Computed values

HSEsol run on NbTi3Si4 in Pmm2 finished: calculated band-gap energy = 0.0 eV
r²SCAN+D3(BJ) run on trigonal RbLiSnCl6 in P312, #149, at 4 GPa finished: average high-frequency dielectric constant = 2.925, static refractive index n(0) averaged over directions = 1.710, refractive index difference ne − no = -0.044
BLYP run on monoclinic Ag2CdGeSe2Te2 in C2, #5, [010] axis strained uniaxially by +1% finished: calculated band-gap energy = 0.0 eV
evGW0@r²SCAN run on orthorhombic Sb2S5 in Fdd2, #43 finished: calculated direct band gap = 3.686 eV
PET-OMat-S (machine-learned potential) run on rock-salt HfC in Fm-3m, +0.5% uniaxial strain along [110] finished: V/N = 13 Å³/atom
DFT-PBEsol run on trigonal Ta2VSiC4 in P3m1, #156, with the lattice vectors of Ta2NbSiC4 finished: lowest zone-center optical phonon frequency (negative if imaginary) = 69.69 cm^-1
DFT (LDA) run on orthorhombic Ca2MgIn3Zn4 in C222, #21 (remark: doubtful) finished: excess enthalpy over a mechanical mixture of I4/mmm CaMg2Zn2 and I4/mmm CaIn2Zn2 = -22.52 meV per atom
DFT-HSE06 run on Ta2NbCN2 in Cm finished: calculated band-gap energy = 0.0 eV
DFT-PBEsol run on tetragonal LuSb2O4Cl in P4/mmm, #123, +2.4% (100) biaxial strain, out-of-plane dimension fixed finished: strain energy = 9.341 meV per atom, average of the two in-plane principal stresses (tension taken as positive) = 3.919 GPa
vdW-DF3-opt1 run on tetragonal MgHgTe2 in P-4m2, #115, (001) biaxial strain, ε = +0.5% finished: strain energy = 0.183 meV per atom, average of the two in-plane principal stresses (tension taken as positive) = 0.172 GPa
DFT-PBEsol run on trigonal NaLi2LaP2 in P-3m1, #164 finished: E_f = -0.9 eV per atom
DFT-r2SCAN run on tetragonal Al4PAs2Sb in I-4, #82 finished: directional harmonic mean hole mass ⟨1/mh*⟩⁻¹ = 0.283 m_0
DFT-HSE06 run on tetragonal CoAuSn4 in P4/mmm, #123 (remark: without LO-TO splitting) finished: highest Γ-point phonon frequency = 178 cm^-1
DFT-PBEsol run on trigonal Sc2MnCo2Sn in P-3m1, #164 finished: bulk modulus B0 = 108 GPa
PET-OMAD-S (machine-learned potential) run on rhombohedral GeTe finished: V/N = 26 Å³/atom; vs lab value: GeTe (Fm-3m): volume = 27.27 Å³/atom (diffraction)
DFT-r2SCAN run on PbSi4C3Ge2 in Cm finished: E_f = 0.3 eV per atom
HSEsol run on hexagonal IrAgZn4Si2 in P-6m2, #187 finished: calculated band-gap energy = 0.0 eV
DFT-PBEsol run on monoclinic Sc4GeO8 in C2/m, #12 finished: static relative permittivity = 16
mBEEF run on cubic VNi3Se4 in P-43m, #215 finished: V/N = 20 Å³/atom
CAM-B3LYP+SOC run on HfThCl8 in I-4m2 finished: calculated band-gap energy = 7.6 eV
LDA+U run on cubic Zn6TiO8 in Fm-3m, #225 finished: calculated band-gap energy = 2.0 eV
DFT-PBEsol run on orthorhombic Al3NP2 in Imm2, #44, at 15 GPa (remark: without LO-TO splitting) finished: highest Γ-point phonon frequency = 750 cm^-1
DFT-r2SCAN run on tetragonal Ti2WIn in P4/mmm, #123, [110] axis strained uniaxially by +1% finished: lowest zone-center optical phonon frequency (negative if imaginary) = 119.3 cm^-1
DFT-r2SCAN run on Cu3Au-type TaIr3, at 2 GPa finished: V/N = 15 Å³/atom; vs lab value: TaIr3 (Pm-3m) at ambient pressure: volume = 14.67 Å³/atom (diffraction)
DFT-r2SCAN run on orthorhombic Li3CoNi5Ge3 in Imm2, #44 finished: ρ = 7.441 g/cm^3, average nearest-neighbor distance ⟨dNN⟩ = 2.410 Å, a-axis lattice constant = 4.006 Å, b lattice parameter = 12.01 Å, cell parameter along the c axis = 5.482 Å, mean nearest-neighbour (NN) distance of cobalt for a coordination number of 8 = 2.422 Å
MS-B86bl run on cubic LiAg3TiS4 in P-43m, #215 finished: directional harmonic mean hole mass ⟨1/mh*⟩⁻¹ = 0.708 m_0
DFT-HSE06 run on orthorhombic In3AsS2 in Immm, #71 finished: lowest zone-center optical phonon frequency (negative if imaginary) = 40.04 cm^-1
HISS+SOC run on trigonal BaPbSO6 in P312, #149 (remark: doubtful) finished: directional harmonic mean hole mass ⟨1/mh*⟩⁻¹ = 5.420 m_0
DFT-PBEsol run on orthorhombic WMoRu5Rh in Amm2, #38 finished: electrical resistivity at 300 K = 17 μΩ·cm
DFT (LDA) run on orthorhombic Ga3AlSb4 in Amm2, #38, [001] axis strained uniaxially by +1.2% finished: lowest zone-center optical phonon frequency (negative if imaginary) = 40.54 cm^-1
PET-MAD-S 1.6 (machine-learned potential) run on tetragonal BeCuAgGeS4 in I-4, #82 (remark: without LO-TO splitting) finished: highest Γ-point phonon frequency = 547 cm^-1
DFT-r2SCAN run on CsOsF6 in R-3, +1.5% uniaxial strain along [1-100] (remark: doubtful: two programs disagree under PBEsol) finished: V/N = 18 Å³/atom